At the HSE06 level, tetragonal K2Ga3 in I4/mmm shows a calculated direct band gap of 0.88 eV.
According to HSE06, Li2AgSb in F-43m has a calculated direct band gap of 0.84 eV, a calculated density of 5.59 g/cm^3 and an energy relative to competing phases of -37 meV per atom.
At the r2SCAN+rVV10 level, R-phase BiFeO3 shows a calculated direct band gap of 1.92 eV.
At the r²SCAN level, tetragonal KTlCl2 in P4/mmm shows a calculated direct band gap of 3.09 eV.
At the HSE06 level, YCuS2 in R-3m shows a calculated direct band gap of 2.79 eV.
At the HSE06 level, monoclinic Tl4WO5 in Cc shows a calculated direct band gap of 2.96 eV.
At the r2SCANh level, hexagonal CaCdO2 in P63mc shows a calculated direct band gap of 3.19 eV, a calculated density of 5.74 g/cm^3 and an energy relative to competing phases of 80 meV per atom. In the lab, Cd0.5Ca0.5O (alloy, Fm-3m) shows an optical gap of 2.83 eV.
At the r2SCAN+U level, monoclinic Li17Mn7SeO25 in C2 shows a calculated direct band gap of 1.17 eV.
According to HSE06, orthorhombic Ba4Sr2Ta2O11 in Amm2 has a calculated direct band gap of 4.69 eV and a calculated density of 6.36 g/cm^3.
At the r2SCANh level, monoclinic Ge2SiO6 in C2 shows a calculated direct band gap of 5.96 eV and a calculated density of 3.78 g/cm^3.
At the HSE06 level, orthorhombic La2TiSeS4 in Pmc21 shows a calculated direct band gap of 0.45 eV.
According to r²SCAN, KCuS in P4/nmm has a calculated direct band gap of 0.93 eV.
According to HSEsol, orthorhombic TlCaI3 in Cmcm has a calculated direct band gap of 4.15 eV, a calculated density of 5.39 g/cm^3 and an energy relative to competing phases of 2 meV per atom.
At the GGA-PBE level, rhombohedral AgMnF4 in R-3 shows a calculated direct band gap of 1.67 eV.
At the r2SCAN+rVV10 level, tetragonal RbAuCl2 in I4/mcm shows a calculated direct band gap of 3.78 eV.
At the HSEsol level, CsTl4F5 in I4 shows a calculated direct band gap of 4.01 eV, a calculated E_gap with SO coupling of 3.69 eV, a calculated density of 7.61 g/cm^3 and an energy relative to competing phases of 54 meV per atom.
According to HSE06, tetragonal TiI2F2 in I4/mmm has a calculated direct band gap of 0.84 eV.
At the HSE06 level, orthorhombic TlBaI3 in Cmcm shows a calculated direct band gap of 4.26 eV.
According to HSE06, tetragonal BaSr3Sb2O in I4mm has a calculated direct band gap of 1.38 eV.
According to r2SCAN+rVV10, monoclinic Tl2HgS2 in C2/m has a calculated direct band gap of 0.81 eV.
According to HSE06, triclinic Ag2Hg3S4 in P-1 has a calculated direct band gap of 1.37 eV.
At the HSE06 level, monoclinic CsBe3SeI5 in C2 shows a calculated direct band gap of 4.41 eV.
According to r²SCAN, rhombohedral NaTaO3 in R-3 (nonmagnetic calculation) has a calculated direct band gap of 5.28 eV. In experiments on NaTaO3 (perovskite, Pnma), the band gap is 4.0 eV (approximate).
At the HSE06 level, cubic Lu3Ga3Al2O12 in Ia-3d shows a calculated direct band gap of 5.71 eV, a calculated density of 7.42 g/cm^3 and an energy relative to competing phases of -7 meV per atom.